Computed values

| Formula | Space group | System | Functional | Remark | Result | lab value |
|---|---|---|---|---|---|---|
| 2H-NbS2 | - | 2D form, number of layers: 1 | rVV10 | - | work function 6.20 eV | - |
| WZ InP | - | - | HSE06@PBE | - | theoretical band gap 1.16 eV | InP (P63mc): band gap 1.42 eV (nanostructure, 300 K, photoluminescence) |
| BiSb3SeTe5 | Cm, no. 8 | 2D form, 2-layer stack | PBE+D3(BJ) | - | mean distance to the nearest neighbour 2.970 Å; height between the outermost atoms 17.46 Å; mean spacing of the layers 9.976 Å | - |
| fcc Ca | Fm-3m, no. 225 | (110)-oriented surface, 11.7 Å thin film | DFT-PBE | - | surface energy 0.54 J/m² | - |
| PdSeS | Pca2_1, no. 29 | - | DFT-PBE | doubtful: it relaxed to a cell whose proportions differ from the given one's by over 8% | volume 23.4 Å³ per atom | - |
| ZrTi2C3 | P-3m1, no. 164 | - | DFT-r2SCAN | - | lattice constant a 3.162 Å; lattice constant c 7.712 Å | - |
| AlIn2Ga3Sb6 | C222, no. 21 | - | DFT-PBEsol | - | density 6.856 g/cm³; mean distance to the nearest neighbour 2.833 Å; lattice constant a 3.147 Å; lattice constant b 23.44 Å; lattice constant c 7.854 Å; mean distance from In to its 6 nearest neighbours 3.053 Å | - |
| TiAl2 | I41/amd | (001) surface, 12.1 Å film | DFT-r2SCAN | - | density of states within about 0.2 eV of the Fermi level 0.437 states/eV per atom | - |
| InGa5Te6 | Cm, no. 8 | 2D form, number of layers: 1 | DFT (LDA) | - | ionization potential 4.98 eV | - |
| InZnSiN3 | Cc, no. 9 | - | DFT-r2SCAN | - | density 5.848 g/cm³; mean distance to the nearest neighbour 1.847 Å; lattice constant a 9.749 Å; lattice constant b 5.640 Å; lattice constant c 5.171 Å; β of the conventional cell 90.08 ° | - |
| Bi2Sb2SeTe5 | Cm, no. 8 | (010)-oriented surface, 6.4 Å thin film | DFT-PBEsol | - | work function 4.65 eV | - |
| CdZnIn4O8 | F-43m, no. 216 | neutral O self-interstitial, 28-atom host supercell | HSE06@PBE | doubtful | theoretical widest gap near the Fermi level 1.986 eV | - |
| Ga3PAsSb | Cm, no. 8 | - | PET-MAD-S 1.6 (machine-learned potential) | - | elastic Debye temperature 318.6 K | - |
| TlGaAlP3 | Imm2, no. 44 | (010)-oriented surface, 6.0 Å thin film | DFT-PBE | - | ionization potential 5.16 eV | - |
| Mg7Li | P-6m2, no. 187 | Ag replacing Mg (site 2 of 3), 1 out of 21 | r2SCAN+rVV10 | doubtful: it includes the strain energy of another functional's geometry | substitution energy -0.24 eV | - |
| InAlO3 | P1, no. 1 | neutral In-on-Al antisite defect (4-fold site), 30-atom simulation cell, with respect to the elemental phases | PET-OMat-S (machine-learned potential) | - | defect formation energy 3.57 eV | - |
| GeSi5C5Sn | Cm, no. 8 | neutral C vacancy defect (site 3 of 3), 36-atom host supercell | PBE+D3(BJ) | - | theoretical gap between filled and empty levels 0.068 eV | - |
| ScNbB2 | Pmn2_1, no. 31 | (100)-oriented surface, 6.3 Å thin film | DFT-PBE | - | work function 3.51 eV | - |
| fcc Cu | - | - | DFT-r2SCAN | - | volume 11.5 Å³ per atom | volume 11.81 Å³/atom (diffraction) |
| ordered In0.125Ga0.875Se | P-42m, no. 111 | - | AM05 | doubtful: it includes the strain energy of another functional's geometry | energy of mixing from InSe and GaSe in the I4/mcm structure 21.22 meV/atom | - |
| graphite (C) | P6_3/mmc, no. 194 | - | r2SCAN+rVV10 | - | volume 8.7 Å³ per atom | volume 8.82 Å³/atom (diffraction) |
| ordered Hf0.5Zr0.5O2 | P2_1/c, no. 14 | neutral Zr-on-Hf antisite defect, 36-atom simulation cell, with respect to the elemental phases | MACE-MPA-0 (machine-learned potential) | - | defect formation energy 0.70 eV | - |
| hexagonal diamond Sn | P6_3/mmc, no. 194 | (10-10)-oriented surface, H-terminated 8.0 Å slab | DFT-PBEsol | - | surface energy relative to the bulk and H2 molecules 0.410 J/m² | - |
| MoN | P6_3/mmc, no. 194 | (11-20)-oriented surface, 7.2 Å thin film | DFT-PBEsol | - | density of states within about 0.2 eV of the Fermi level 0.606 states/eV per atom | - |